Simulation summary

C13H9N5O5Zn (C2/c)
functional: r2SCAN+rVV10
electron effective mass: 8.00 m_e

C16H12ClFO2S (P-1)
functional: r2SCAN+rVV10
electron effective mass: 8.60 m_e

monoclinic C<sub>4</sub>H<sub>6</sub>O<sub>3</sub>S<sub>2</sub> (P2<sub>1</sub>/c)
functional: r2SCAN+rVV10
electron effective mass: 16.00 m_e

orthorhombic MnNa<sub>3</sub>H<sub>7</sub> (Fmm2)
functional: r²SCAN
electron effective mass: 1.90 m_e

rhombohedral PbAs<sub>2</sub>Se<sub>4</sub> (R-3m)
functional: r2SCAN+rVV10
electron effective mass: 0.17 m_e

monoclinic Cd<sub>3</sub>O<sub>2</sub>S (Cc)
functional: r²SCAN
electron effective mass: 0.10 m_e

tetragonal SrRbCsF<sub>4</sub> (I4mm)
functional: r²SCAN
electron effective mass: 0.52 m_e

triclinic C<sub>16</sub>H<sub>15</sub>NO<sub>4</sub>S (P-1)
functional: r2SCAN+rVV10
electron effective mass: 5.30 m_e

C18H16ClN3O2 (P-1)
functional: r2SCAN+rVV10
electron effective mass: 9.90 m_e

Tl3SbS3 (R3m)
functional: r2SCAN+rVV10
electron effective mass: 0.51 m_e
lab value: electron mass = 0.12 m_e (10 K, from exciton line shapes in wavelength-modulated reflection)

rhombohedral MgBa<sub>2</sub>B<sub>6</sub>O<sub>12</sub> (R-3)
functional: r²SCAN
electron effective mass: 0.56 m_e

rhombohedral CuNO<sub>3</sub> (R-3c)
functional: r²SCAN
electron effective mass: 2.10 m_e

trigonal AcLi<sub>2</sub>RbSb<sub>2</sub> (P-3m1)
functional: r2SCAN+rVV10
electron effective mass: 0.69 m_e

tetragonal HfCu<sub>4</sub>Se<sub>4</sub> (I-42m)
functional: r²SCAN
electron effective mass: 0.34 m_e

triclinic BaBS<sub>3</sub> (P1)
functional: r2SCAN+rVV10
electron effective mass: 1.30 m_e

RbPbCoCl5 (C2/c)
functional: r2SCAN+U+rVV10
electron effective mass: 15.00 m_e